Computed values

[revTPSS] Ta₂VC₃ (I4/mmm), (001) biaxial strain, ε = +1.5%: density of states within about 0.2 eV of the Fermi energy = 0.437 states/eV per atom, elastic strain energy = 10.99 meV atom⁻¹, half-trace of the in-plane stress tensor (compression negative) = 11.39 GPa
[mBJ] ordered Na₀.₅Li₀.₅NbO₃ (R3): calculated band gap = 3.88 eV
[r2SCAN] TiPdSi₂ (Pmmm): atomic volume = 14.0 A^3/atom
[revPBE] SrTiO₃ (strontium titanate) (P4mm) (remark: doubtful: it includes the strain energy of another functional's geometry): E_f = -2.93 eV/atom; vs observed: SrTiO3 (Pm-3m): formation enthalpy = -398.9 kcal/mol, or -3.46 eV/atom
[r2SCAN] Ag₂AuSn (P3m1): atomic volume = 19.6 A^3/atom
[PBEsol] Na3LiFe4Se8 (P1): net spin moment = 0.00 Bohr magnetons per atom
[PBEsol] cubic tungsten trioxide: atomic volume = 13.8 A^3/atom; vs observed: WO3 (P21/c): volume = 13.24 Å³/atom (diffraction)
[PBE] ScGaAl2N4 (Pm), +1.6% biaxial strain in the (001) plane (remark: without LO-TO splitting): highest phonon wavenumber at q = 0 (without LO–TO splitting) = 678 cm-1
[PBE+U] calcium-ferrite-type NaCr₂O₄: lattice parameter a = 8.998 Å, cell length b = 2.985 Å, cell length c = 10.78 Å; vs observed: a = 9.016, b = 2.913, c = 10.414 Å (300 K, time-of-flight neutron powder diffraction, on the paper's own axes)
[optB88-vdW] AlSb (aluminum antimonide) (P4/mmm) (remark: doubtful: it includes the strain energy of another functional's geometry): E_f = 0.22 eV/atom; vs observed: AlSb (F-43m): formation enthalpy = -50.4 kJ/mol
[revPBE] ScV₃As₅ (P-62m), at p = 6 GPa: density of states within about 0.2 eV of the Fermi energy = 0.668 states/eV per atom, spin polarization P close to the Fermi level = 30.48 %, maximum local spin moment = 0.859 μ_B
[PET-OMat-S (machine-learned potential)] hexagonal close-packed ruthenium (remark: without LO-TO splitting): highest phonon wavenumber at q = 0 (without LO–TO splitting) = 246 cm-1
[PET-MAD-S 1.6 (machine-learned potential)] Na₅InSe₂S₂ (P2₁): atomic volume = 24.7 A^3/atom
[SevenNet-l3i5 (machine-learned potential)] ordered SrHf₀.₅Zr₀.₅O₃ (I4/m): E_f = -3.31 eV/atom
[r2SCAN] A15 Mo₃Ir: density of states within about 0.2 eV of the Fermi energy = 1.074 states/eV per atom
[SCAN] Pd (palladium) (Fm-3m): atomic volume = 14.8 A^3/atom; vs observed: volume = 14.75 Å³/atom (diffraction)
[MACE-MPA-0 (machine-learned potential)] ZrSiC₂ (P3m1): atomic volume = 13.4 A^3/atom
[PBE] CuPt-ordered GaAs₀.₅Sb₀.₅ (R3m), at p = 1.5 GPa: atomic volume = 26.2 A^3/atom
[HSE06@PBE] PAsO₄ (Pnma), (001) biaxial strain, ε = -1.6%: calculated smallest direct gap = 6.348 eV
[MACE-MPA-0 (machine-learned potential)] Li₅HfNAs₂ (P4/mmm) (remark: without LO-TO splitting): highest phonon wavenumber at q = 0 (without LO–TO splitting) = 569 cm-1
[PBEsol] L10 CoPt (P4/mmm), FM ordering: density of states within about 0.4 eV of the Fermi energy = 1.173 states/eV per atom, spin polarization P close to the Fermi level = -55.04 %, maximum local spin moment = 1.842 μ_B; vs observed: CoPt (P4/mmm): ordered moment = 1.7 μB (for Co, on a powder)
[optB88-vdW] ZrRuN₂ (R-3m), [11-20] axis strained uniaxially by +1.5%: elastic strain energy = 3.193 meV atom⁻¹, σ (uniaxial, tension positive) = 6.479 GPa
[SevenNet-0 (machine-learned potential)] W₂CoCu (P4/mmm): lowest ω_opt(Γ) (< 0 if imaginary) = -67.16 cm-1
[PET-OMat-S+D3(BJ) (machine-learned potential)] Si₂GeN₄ (P2₁/m), +3.6% [100]/[010] shear strain: elastic strain energy = 3.576 meV atom⁻¹, τ = 2.918 GPa
[LDA (VWN)] NaCl-type indium monoselenide (remark: doubtful: it includes the strain energy of another functional's geometry): total-energy difference E − E_P-6m2 = 26.30 meV atom⁻¹
[PBE+D3(BJ)] ordered Sn₀.₂₅Ge₀.₂₅Si₀.₅O₂ (Pm): average electron effective mass = 0.29 m_0
[GW (G0W0 from PBE)] CdI2-type magnesium iodide, (0001) biaxial strain, ε = +2.4%: calculated band gap = 4.86 eV
[LDA] Hf₂Ti₃B₂C₃ (Cm), (010) biaxial strain, ε = +0.5%: density of states within about 0.2 eV of the Fermi energy = 0.310 states/eV per atom
[PBEsol] Zr₂CN (R-3m): atomic volume = 12.3 A^3/atom
[revPBE] MgTe3 (P-421m), -1% biaxial strain in the (001) plane: calculated smallest direct gap = 0.755 eV
[PBEsol] wurtzite aluminum nitride (remark: without LO-TO splitting): highest phonon wavenumber at q = 0 (without LO–TO splitting) = 715 cm-1; vs observed: AlN (F-43m): highest zone-centre phonon = 646 cm⁻¹ (film, infrared spectroscopic ellipsometry)
[r2SCAN] SnGe3TeSe3 (Pm), +2.4% biaxial strain in the (001) plane: average electron effective mass = 0.27 m_0